Formula  Symmetry  measured  Method  Remark  Result
orthorhombic GeH₂I₂  Fmm2  -  r2SCAN+rVV10  -  volume 26 Å³/atom
orthorhombic GaBiO₃  Pmc2₁  -  r2SCAN  -  volume 13 Å³/atom
cubic ReTeS  F-43m  volume = 21.11 Å³/atom (296 K, diffraction)  r2SCAN+rVV10  -  volume 21 Å³/atom
NbPtAl2  Fm-3m  -  PBE  -  energy of formation -0.4 eV/atom
rock-salt InN  Fm-3m  InN (P63mc): cohesive energy = 3.86 eV per atom (heats of formation); InN (wurtzite, P63mc): density = 6810 kg/m³ (300 K)  r2SCAN  -  density 8.48 g/cm³; energy above competing phases 169 meV/atom; cohesive energy 3.52 eV/atom
cubic SnSr₃S₄  Pm-3m  -  r2SCAN+rVV10  -  net moment 0.0 μB/atom
orthorhombic ScZnNaSe₃  Pnma  -  r2SCAN+rVV10  -  density 4.52 g/cm³; energy above competing phases 74 meV/atom; cohesive energy 3.95 eV/atom
K2TiO3  Cmcm  -  r2SCAN  -  volume 16 Å³/atom
trigonal Sn₂Bi₂Te₅  P-3m1  -  r2SCAN with spin-orbit coupling  -  inversion energy by r2SCAN (negative if inverted) -0.24 eV
Li3Cu2P2  R-3m  -  PBEsol  -  phonon-limited resistivity at 300 K 16 μΩ cm
zinc-blende AgI  -  density = 5.67 g/cm³ (sphalerite); AgI (phase not stated): cohesive energy = 109 kcal/mol  r2SCAN  -  density 5.48 g/cm³; energy above competing phases -81 meV/atom; cohesive energy 2.37 eV/atom
hexagonal Ga₃AuMg₂  P6₃/mmc  -  r2SCAN  -  volume 18 Å³/atom
SrSnN2  P63/mmc  -  the Wannier-Mott model (on r2SCAN's masses and permittivity)  -  radius of the exciton by the Wannier-Mott model 30.7 Å; binding energy of the exciton by the Wannier-Mott model 0.033 eV
orthorhombic PbTlI₃  Cmcm  -  r2SCAN+rVV10  -  density-of-states mass of the electrons 0.50 mₑ; electron mass in the lightest direction 0.19 mₑ; electron mass in the heaviest direction 1.40 mₑ; electrons' distance to the next band at their edge 0.28 eV; density-of-states mass of the holes 1.44 mₑ; hole mass in the lightest direction 0.62 mₑ
orthorhombic MoZrP₂  Imm2  -  r2SCAN, for the best-conducting or the mean polarisation  -  energy of the lowest plasmon for the best-conducting or the mean polarisation 20.50 eV
Tc2MnSi  Fm-3m  -  r2SCAN  -  largest atomic moment 2.59 μB; magnetisation 0.00 T; size of the spin polarisation at Fermi level 0.0 %; lead of parallel spins over the best other order -60 meV per magnetic atom
cubic CrLi₃O₃F  Pm-3m  -  r2SCAN+U  -  volume 8 Å³/atom
hexagonal Zr₂NSe  P6₃/mmc  -  r2SCAN  -  energy of formation -1.7 eV/atom
Na4BaTe2  Pm  -  r2SCAN+rVV10  -  energy of formation -1.0 eV/atom
SiTeO4  Pnma  -  HSE06, of the electrons alone, at long wavelengths  -  birefringence 0.257; refractive index 1.723
beta-Mg₃As₂  -  Mg3As2 (Mn2O3 type, Ia-3): density = 3.138 g/cm³ (X-ray)  r2SCAN  -  density 3.49 g/cm³; energy above competing phases 31 meV/atom; cohesive energy 2.94 eV/atom
hexagonal SnRbP  P6₃mc  -  r2SCAN+rVV10  -  net moment 0.0 μB/atom
monoclinic Na₂BeC₂O₆  C2  -  r2SCAN  -  electronic permittivity 2.21; lowest optical vibration 129 cm⁻¹; highest vibration at Γ, with the longitudinal shift 1649 cm⁻¹; polar coupling factor 1/ε∞ − 1/ε0 0.245
trigonal CdTa₂Mg₆C  P-3m1  -  r2SCAN  -  volume 19 Å³/atom
CaPd3In2  P6mm  -  r2SCAN  -  phonon-limited resistivity at 300 K along the best direction 3.65 μΩ cm; ratio of the highest to the lowest resistivity by direction 7.57; phonon-limited resistivity at 77 K by Ziman's formula in r2SCAN 1.72 μΩ cm; rise of the phonon-limited resistivity with temperature at 300 K in r2SCAN 0.35 % per K; Drude lifetime of the electrons at 300 K in r2SCAN 23.3 fs; plasma energy in r2SCAN 4.93 eV
monoclinic Ga₂S₃  C2/m  -  r2SCAN+rVV10  -  net moment 0.0 μB/atom
YPt2B2C  I4/mmm  -  r2SCAN  -  density 11.05 g/cm³; energy above competing phases 62 meV/atom; cohesive energy 6.61 eV/atom; states at Fermi level 0.37 per eV per atom
orthorhombic Rb₂N₄OC  Fmm2  -  r2SCAN+rVV10  -  volume 18 Å³/atom
NaIrTe2  R-3m  -  r2SCAN+rVV10  -  volume 25 Å³/atom
trigonal TaHg₂RbF₈  P-31c  -  HSE06  without LO-TO splitting  top optical phonon 689 cm-1
monoclinic TlHS  P2₁/m  -  HSE06  -  computed band gap 1.9 eV
tetragonal CdZnSe₄C₄N₄  I-4  -  r2SCAN  -  computed band gap 3.6 eV